Cs2ScAgCl6 [Fm-3m] by DD-r2SCANH -> computed bandgap energy 6.53 eV
Ag3Te6BrCl2 [P1], at a pressure of 1.5 GPa by hybrid DFT (HSE06) -> computed bandgap energy 0.00 eV
L21 Ni2CuSn, uniaxially strained by +2% along [110] by hybrid DFT (HSE06) -> computed bandgap energy 0.00 eV
RuPdAs [F-43m] by DFT-LDA -> computed bandgap energy 0.00 eV
Lu2C [P-3m1] by DFT (PBEsol) -> computed bandgap energy 0.00 eV
InGa3P3Sb [P3m1] by hybrid DFT (HSE06) -> computed bandgap energy 0.22 eV
Co4NiAl3 [P4mm], +1.12% shear strain between [001] and [100] by DFT (PBEsol) -> computed bandgap energy 0.00 eV
CoFCl [P21/m], 90-degree spiral spin configuration by hybrid DFT (HSE06) -> computed bandgap energy 3.76 eV
Pb2IrO4 [I4/mmm] by M06-SX -> computed bandgap energy 0.00 eV
Ba2OsBiO6 [R-3] by GW (G₀W₀@r2SCAN) -> computed bandgap energy 1.87 eV
MnSO4 [Cmcm] by HSEsol -> computed bandgap energy 4.77 eV
Sr2CaTi3O9 [Pm] by hybrid DFT (HSE06) -> computed bandgap energy 3.70 eV
CaSc2FeSe6 [R-3] by hybrid DFT (HSE06) -> computed bandgap energy 0.00 eV
2H-ScCuO2 [P63/mmc], +4.5% shear strain between [11-20] and [1-100] by DFT-LDA -> computed bandgap energy 2.23 eV [experiment: unstrained ScCuO2 (3-layer polytype, R-3m): optical gap 3.88 eV (powder, UV-vis absorption spectra)]
CaLaCo2Si4 [Amm2] by DFT (PBEsol) -> computed bandgap energy 0.00 eV
Sr3Al2Cd4 [C2/m] by hybrid DFT (HSE06) -> computed bandgap energy 0.00 eV
ScOCl [Pmmn] by QSGW -> computed bandgap energy 8.29 eV
Cd8SSe7 [P3m1] by PBE0 -> computed bandgap energy 2.22 eV
SrAgAs [I41md] by DFT-LDA -> computed bandgap energy 0.00 eV
Pb2CuWO6 [Fm-3m], keeping the Pb2MnWO6 lattice by PBEsol+DMFT -> computed bandgap energy 2.94 eV
C2Cl4N3As [Cmcm] by DFT-LDA -> computed bandgap energy 2.56 eV
MnPdPtO6 [P312] by revPBE0 -> computed bandgap energy 3.10 eV
ZnLuAlSe4 [I-4], at a pressure of 1 GPa by DFT (r2SCAN) -> computed bandgap energy 2.42 eV
Au3Ag4 [I4/mmm] by HSE12s -> computed bandgap energy 0.00 eV